DFT results

ZnPb2F6 (space group P42/ncm) by r2SCAN meta-GGA => cell volume per atom 14 Å³ per atom
V3B5As (space group P-3m1) by r2SCAN meta-GGA (remark: the magnetic order is undecided) => net magnetic moment μ 0.0 Bohr magnetons per atom
LaNiAsO (space group P4/nmm) by DFT (PBE) => net magnetic moment μ 0.0 Bohr magnetons per atom
30 nm of Ge with 3×10²⁰ cm⁻³ P on 1×10¹⁷ cm⁻³ Al, after 10 s at 800 °C by r2SCAN solubilities by mass action, with pair-diffusion equations => active dopant concentration at zero depth 7.36 10¹⁹ cm⁻³
Bi2Pb3Au12Ca (space group P3m1) by r2SCAN meta-GGA => ρ 14.75 g cm⁻³, E_coh 3.29 eV atom⁻¹, density of states at the Fermi level 0.377 per eV per atom
Ti2VSi5Sb (space group Pmmn) by r2SCAN meta-GGA => cell volume per atom 15 Å³ per atom
SnP (space group I4mm) by r2SCAN+rVV10 => ΔHf 0.0 eV atom⁻¹
CsCl-type IrLu by r2SCAN meta-GGA => ρ 16.43 g cm⁻³, energy relative to competing phases -99 meV per atom, E_coh 6.74 eV atom⁻¹, density of states at the Fermi level 0.31 per eV per atom
YSn2 (space group Cmcm) by DFT (PBE) => ΔHf -0.6 eV atom⁻¹ [measured: formation enthalpy = -195 kJ/mol (give or take 0.043, at room temperature, by calorimetry)]
LiErO2 (space group I41/amd) by the Hubbard-I limit (on PBEsol, with multiplets scaled to measurement) => Hubbard-I f-ion valence 3, Hubbard-I charge-transfer energy ΔCT (filled bands → f shell) 6.5 eV
Rb2CF6 (space group I-42m) by r2SCAN meta-GGA => net magnetic moment μ 0.0 Bohr magnetons per atom
Pm2SnI2 (space group R-3m) by vdW-DF3-opt2 => ΔHf -1.2 eV atom⁻¹
32-micron film of diamond-structure carbon containing 2 × 10¹⁵ dopants per cm³ by Band-to-band tunnelling model with HSE06 gap and PBE momentum matrix elements (remark: an upper limit) => log₁₀ of the tunnelling current density Jt at the breakdown voltage -20 A/cm²
Ca5S3Cl4 (space group C2/m) by r2SCAN meta-GGA => net magnetic moment μ 0.0 Bohr magnetons per atom
CeThO4 (space group P4/mmm), (101) surface by r2SCAN+rVV10 => ionisation energy 6.3 eV
PbSnS3 (space group Pnma) by r2SCAN+rVV10 => ΔHf -0.6 eV atom⁻¹
(112)-oriented Pt2AcSi2 surface (space group P4/nmm) by r2SCAN meta-GGA => work function Φ 3.6 eV
ThGe2 (space group Cmcm), (111) surface by r2SCAN meta-GGA => work function Φ 3.5 eV
BiK3O4 (space group I-42m) by the learned potential PET-MAD, at its own relaxed structure and not DFT's => equilibrium volume predicted by a machine-learned interatomic potential 22.99 Å³ per atom, MLFF-predicted E_form after MLFF relaxation -1.368 eV atom⁻¹, ΔE_MLIP vs. competing phases (all phases MLIP-relaxed) 79 meV per atom [measured: BiK3O4 (P-1): volume = 18.71 Å³/atom (diffraction)]
Mg2BiI (space group I-42d) by r2SCAN+rVV10 => ΔHf -0.5 eV atom⁻¹
BaSm2PtO5 (space group P4/mbm), (101) surface by r2SCAN meta-GGA => surface energy γ 1.3 J m⁻²
CuScO2 grown in a hydrogen ambient (10^−2 bar, 1100 °C, anion share 0.53, Cu share 1) with Mg at a doping level of 10^20.2 cm⁻³ and given a post-growth anneal at 775 °C by r2SCAN (remark: hydrogen from H2 or its compound with the anion, whichever gives it the lower chemical potential) => thermal ionisation energy of the acceptor 0.256 eV
Pb2(HF2)(PF6)F2 (space group P-1) by r2SCAN with spin-orbit coupling => r2SCAN+SOC band gap 5.42 eV
Y2O2Te (space group I4/mmm) by r2SCAN+rVV10 => cell volume per atom 19 Å³ per atom